{"formula": "Li5VP2O9", "sg": "I4/mcm", "xc": "PBE", "largest spin moment on one atom [μB]": 1.840}
{"formula": "inverse trirutile Cr2TeO6", "experimental value": "ordered moment = 2.45 μB (for Cr, 4.2 K)", "xc": "PW91", "remark": "not the ground state", "largest spin moment on one atom [μB]": 2.595}
{"formula": "full-Heusler FeCo2Si", "experimental value": "ordered moment = 2.6 μB (L2_1 full Heusler, for Fe, 300 K, XMCD at L2)", "xc": "LAK", "largest spin moment on one atom [μB]": 3.116}
{"formula": "LiLa2RuO6", "sg": "P21/c", "case": "-1.5% uniaxial strain along [010]", "experimental value": "unstrained LiLa2RuO6 (P21/c): ordered moment = 2.2 μB (powder, for Ru, neutron diffraction)", "xc": "PBE", "remark": "not the ground state", "largest spin moment on one atom [μB]": 1.477, "energy relative to the unstrained cell [meV/atom]": 0.684, "uniaxial stress, positive in tension [GPa]": -1.127}